At the BEEF-vdW level, NbMo2Se2Te4 [P3m1, #156] shows a heat of formation of -0.43 eV per atom.
According to r²SCAN+SOC, ordered Hf0.5Zr0.5Ta0.5Nb0.5Sn [Aem2, #39] has a mean density of states in a window of roughly ±0.4 eV centred on E_F of 0.531 states/eV per atom and a total-energy difference E − E(ordered C2) of -0.538 meV atom⁻¹.
According to r2SCAN, SRO [Pnma, #62] (+0.75% shear strain between [100] and [010]) has a mean density of states in a window of roughly ±0.4 eV centred on E_F of 0.836 states/eV per atom, a strain energy of 0.140 meV atom⁻¹ and a shear stress τ of 0.494 GPa.
According to PBEsol, dichromium carbide [I4/mcm, #140] has a volumetric mass density of 7.362 g/cm³, a mean distance to the closest neighbouring atom of 2.109 Å, a lattice parameter a of 4.837 Å, a unit-cell edge length c of 4.473 Å and a ⟨d⟩ from the C site to its 10 NNs of 2.135 Å.
According to optB88-vdW, HfNb3In2 [P1, #1] (-2% biaxial strain in the (001) plane) has a mean density of states in a window of roughly ±0.4 eV centred on E_F of 0.768 states/eV per atom.
At the r²SCAN+rVV10 level, TiMnTe4 [C2/m, #12] (at 4 GPa) shows a lattice parameter a of 13.80 Å, a unit cell dimension b of 3.770 Å, a unit-cell edge length c of 6.455 Å, a volumetric mass density of 6.849 g/cm³, a mean distance to the closest neighbouring atom of 2.696 Å and a minimum first-shell coordination distance d_min of Ti of 2.719 Å.
According to SevenNet-0 (machine-learned potential), Mn2AlZn [P4/mmm] has a volume per atom of 13.5 Å^3/atom.
According to LDA, FePtGa2 [P4/mmm, #123] (remark: doubtful: it includes the strain energy of another functional's geometry) has a heat of formation of -0.37 eV per atom.
According to r2SCAN, LaCuCoP2 [I-4m2, #119] (remark: doubtful: it relaxed to a cell whose proportions differ from the given one's by over 8%) has a reflectance R at λ = 589 nm of 41.82 %, a RI at 589 nm of 2.445, an extinction coefficient k at 589 nm of 2.223, a RI at 193 nm of 1.861 and an extinction coefficient k at 193 nm of 1.884.
According to optB86b-vdW, Ba2Cl3Br [P-3m1] has a harmonic average of the effective mass of holes over crystal directions of 1.081 m0.
When C14H12N2O4 (P-1) is measured, the volume is 9.58 Å³/atom (150 K, diffraction). At the r²SCAN+D4 level, C14H12N2O4 [P-1] shows a volume per atom of 9.3 Å^3/atom.
According to EAM (force field), Co2Pt2PdNi [P4mm] has a single-crystal elastic constant C44 of 92.10 GPa, a polycrystalline Poisson's ratio ν (Hill average) of 0.364, a polycrystalline longitudinal sound velocity of 4.476 km s⁻¹, a polycrystalline transverse sound velocity of 2.070 km s⁻¹ and a Debye temperature from elastic constants of 296.0 K.